DFT results

ThCr2Si2-type BaRu2As2 (I4/mmm), Si substituting for As, 3.85% Si / GGA-PBEsol / a-axis length 4.149 Å / c-axis lattice parameter 11.98 Å / average distance from the dopant site to its 4 nearest neighbors 2.334 Å / ΔV/V (per-atom volumes) -0.281 %
SnGe₂N₄ (Pm), V_Ge[0] (site 4 of 4), 28 atoms per supercell / MS2 / total spin magnetic moment of the cell 4 Bohr magnetons / largest atomic spin magnetic moment 0.617 Bohr magnetons
VCoSi (Pnma), (010) surface, 7.1 Å film / DFT-LDA / work function Φ 4.95 eV
ScAl₂InN₄ (Cmmm) / optB88-vdW (remark: doubtful: the cell and its end members may not have kept one structure) / ΔE_mix vs. Cmmm Sc₃InN₄ and Cmmm Al₃InN₄ 106.9 meV/atom
IrGa₃(1 0 0) slab (P4₂/mnm), film thickness 6.5 Å / r²SCAN (remark: doubtful: it includes the strain energy of another functional's geometry) / surface energy γ 1.59 J m-2
Li₂NbBiO₆(112̄0) slab (R3̄), film thickness 5.2 Å / GGA-PBEsol / average nearest-neighbor distance 1.940 Å / geometric slab thickness excluding atomic radii 4.720 Å / minimum atomic pair distance r_min 1.762 Å
Sc2AlInN4 (Pmm2) / DFT-LDA (remark: doubtful: the cell and its end members may not have kept one structure) / ΔE_mix vs. Pmmn ScInN₂ and Pmmn ScAlN₂ 64.88 meV/atom
orthorhombic Cu₂GeSe₃(0 1 0) slab, film thickness 11.9 Å / DFT-LDA (remark: doubtful) / DOS within ~0.2 eV of E_F 0.170 states/eV per atom
rhombohedral BiI₃ (R3̄) / HSE / calculated minimum direct energy gap 3.019 eV [measured: smallest direct gap = 1.96 eV (single crystal, spectroscopic ellipsometry)]
TiMoN (I-4m2), (100) surface, 8.5 Å film / DFT-LDA (remark: doubtful: it includes the strain energy of another functional's geometry) / surface energy γ 2.36 J m-2
rock salt HfC, Hᵢ[0], 32 atoms per supercell / GGA-PBE / maximum host-atom displacement 0.084 Å
Be₂TeSe (P4̄m2) / PBE+D3(BJ) (remark: doubtful: it includes the strain energy of another functional's geometry) / ΔE_mix vs. F4̄3m BeTe and F4̄3m BeSe 37.95 meV/atom
ferroelectric orthorhombic HfO₂(1 0 0) slab, film thickness 10.4 Å / GGA-PBE (remark: doubtful: it includes the strain energy of another functional's geometry) / surface energy γ 1.19 J m-2
In₂GaAs₂Sb (P3m1), V_In[0] (next to 4 As), 24 atoms per supercell / GGA-PBEsol / DOS within ~0.4 eV of E_F 0.358 states/eV per atom
MgZnO2 (P4/mmm), (110) surface, 10.6 Å film / r²SCAN / calculated minimum direct energy gap 3.369 eV [measured: MgZnO2 (alloy, P63mc): band gap = 4.5 eV (film)]
LiF (Fm-3m) / GGA-PBEsol / a-axis length 4.008 Å [measured: a = 4.03 Å (298 K, x-ray diffraction)]